Simulation summary

formula & space group & system & theory & remark & result & observed \\
\hline
Ti2Ru4SnSi & I41/amd & (102) surface & r2SCAN+rVV10 & - & surface energy σ 2.7 J m-2 & - \\
Mg3Ni2 & P4/mbm & - & DFT (r2SCAN) & - & calculated density 3.94 g/cm^3; decomposition energy (negative if stable) 88 meV/atom; atomisation energy per atom 2.93 eV/atom; electronic density of states at the Fermi level N(E$_{F}$) 0.61 per eV per atom & - \\
orthorhombic Mn$_{2}$CoGe & Imm2 & - & DFT (r2SCAN) & - & E$_{f}$ -0.1 eV/atom & - \\
orthorhombic BaPdSe$_{2}$(110) & Cmcm & - & DFT (r2SCAN) & - & surface energy σ 0.3 J m-2 & - \\
tetragonal Mg$_{12}$Zn$_{3}$NbTe$_{16}$ & I$\bar{4}$2m & - & r2SCAN+rVV10 & the magnetic order is undecided & maximum on-site magnetic moment 1.91 Bohr magnetons; magnetization 0.03 T; energy of the lowest non-ferromagnetic order relative to the ferromagnetic state 0.0 meV per magnetic atom & - \\
SrPb2In2O8 & P21/m & - & DFT (r2SCAN) & - & area-averaged γ of the equilibrium crystal shape (ECS) 0.87 J m-2; proportion of the equilibrium particle surface occupied by the dominant facet type 27 %; flatness of the crystal's equilibrium form 1.44; equilibrium crystal shape (ECS) elongation 1.12; ECS sphericity 0.90; formation energy ΔE$_{f}$ for a 5 nm crystallite -1.504 eV/atom & - \\
orthorhombic Cu$_{9}$Al & Pbcm & - & DFT (r2SCAN) & - & rigidity modulus 52 GPa; Young's modulus (Y) 141 GPa & - \\
rhombohedral AlSiTe & R$\bar{3}$m & temperature: 300, carriers: electrons, doping: 19 & DFT (r2SCAN) & - & thermoelectric power factor (PF) anisotropy ratio, best/worst axis, with electron doping optimised for the best axis (AMSET, T = 300 K) 2.3; peak n-type ZT at room temperature with an assumed lattice thermal conductivity 0.93; deformation potential constant E$_{1}$ for electrons 2.6 eV; electronic dielectric constant supplied to AMSET 8.1 & - \\
monoclinic KHf$_{8}$C$_{2}$N$_{8}$ & P2/m & spin-paired calculation & DFT (r2SCAN) & - & V/N 14 Å3/atom & - \\
orthorhombic NdYGe$_{2}$ & Pmn2$_{1}$ & - & DFT (r2SCAN) & - & E$_{f}$ -1.0 eV/atom & - \\
tetragonal LiLa$_{2}$I$_{3}$ & I4/mmm & - & r2SCAN+rVV10 & - & calculated density 5.79 g/cm^3; decomposition energy (negative if stable) 81 meV/atom; atomisation energy per atom 3.64 eV/atom; electronic density of states at the Fermi level N(E$_{F}$) 0.60 per eV per atom & - \\
CaSiP2 & Fdd2 & - & DFT (r2SCAN) & - & V/N 22 Å3/atom & - \\
monoclinic Ti$_{7}$TcO$_{16}$ & P2$_{1}$/m & - & hybrid DFT (HSE06) & - & theoretical band-gap energy 2.3 eV & - \\
monoclinic Na$_{17}$BaMg$_{18}$RhBi$_{17}$ & Cm & - & hybrid DFT (HSE06) & - & theoretical band-gap energy 0.0 eV & - \\
triclinic LiCr$_{4}$N$_{5}$($\bar{1}$31) & P$\bar{1}$ & slab: large & RPBE & - & DFT-RPBE adsorption energy E$_{ads}$ of H -0.54 eV; DFT-RPBE adsorption energy E$_{ads}$ of Cl -0.49 eV; DFT-RPBE ΔΔE_ads(H − Cl) -0.04 eV & - \\
rhombohedral SrCe$_{6}$O$_{12}$ & R$\bar{3}$ & - & DFT (r2SCAN) & - & area-averaged γ of the equilibrium crystal shape (ECS) 0.78 J m-2; proportion of the equilibrium particle surface occupied by the dominant facet type 64 %; flatness of the crystal's equilibrium form 1; equilibrium crystal shape (ECS) elongation 1.01; ECS sphericity 0.88; formation energy ΔE$_{f}$ for a 5 nm crystallite -3.534 eV/atom & - \\
Na3Li4SrAg2Mg2Te8 & C2/m & (401) surface & DFT (r2SCAN) & - & work function φ 5.0 eV & - \\
cubic WFeGe(331) & F$\bar{4}$3m & spin-paired calculation & DFT (r2SCAN) & may be polar & surface energy σ 3.0 J m-2 & - \\
alpha-copper pyroarsenate & - & - & r2SCAN+U & - & V/N 13 Å3/atom & volume = 12.40 Å³/atom (293 K, diffraction) \\
cubic CoIrZnAl & F$\bar{4}$3m & - & DFT (r2SCAN) & - & V/N 13 Å3/atom & - \\
hexagonal Hf$_{3}$Ti$_{2}$N$_{6}$ & P6$_{3}$/mmc & - & DFT (r2SCAN) & - & theoretical band-gap energy 0.0 eV & - \\
CsYbGaSe3 & Cmcm & (131) surface & DFT (r2SCAN) & - & surface energy σ 0.4 J m-2 & - \\
Ti3V2Si3 & P63/mcm & - & DFT-PBEsol & - & E$_{f}$ -0.8 eV/atom & - \\
orthorhombic SrCaSiO$_{4}$ (calcium strontium orthosilicate) & Pnma & - & PBEsol ΔSCF, scaled to measurement & - & predicted lowest Ce³⁺ 4f → 5d excitation energy 3.26 eV & - \\
monoclinic BiAlWO$_{6}$ & P2$_{1}$/c & - & DFT (r2SCAN) & - & calculated density 7.90 g/cm^3; decomposition energy (negative if stable) 61 meV/atom; atomisation energy per atom 5.73 eV/atom & - \\
cubic In$_{3}$N & Pm$\bar{3}$m & - & hybrid DFT (HSE06) & - & E$_{f}$ 0.9 eV/atom & - \\
Mg3HfBe2B26 & P-1 & (001) surface & band alignment in G0W0 (on r2SCAN's bands) & the crystal distorts in a learned potential & IP (G0W0, most stable surface) 4.82 eV; electron affinity from one-shot GW 3.61 eV & - \\
tetragonal GdSiPN$_{4}$ & I$\bar{4}$ & - & DFT (r2SCAN) & - & theoretical band-gap energy 3.5 eV & - \\
monoclinic CaLaMgTaO$_{6}$ & Pc & - & hybrid DFT (HSE06) & - & magnetization M 0.0 μB/atom & - \\
tetragonal CeSmN$_{2}$ & I4$_{1}$/amd & - & DFT (r2SCAN) & 4f moments left out; the magnetic order is undecided & maximum on-site magnetic moment 0.50 Bohr magnetons; magnetization 0.00 T; spin polarization ratio at the Fermi energy (absolute value) 0.00 %; energy of the lowest non-ferromagnetic order relative to the ferromagnetic state -2 meV per magnetic atom & - \\
KRaZrSbO6 & P4/nmm & - & DFT (r2SCAN) & - & rigidity modulus 102 GPa; Young's modulus (Y) 252 GPa & - \\
monoclinic NaLaMgTeO$_{6}$ & P2$_{1}$ & - & DFT-PBEsol & - & bulk elastic modulus 123 GPa & - \\